Q: What does vdW-DF-cx give for BN in P63/mmc (remark: without LO-TO splitting)?
A: The highest Γ-point phonon frequency is 1348 1/cm.
Experimentally, it has a highest zone-centre phonon of 1370 cm⁻¹ (hexagonal, Lorentz oscillator parameters from literature infrared data).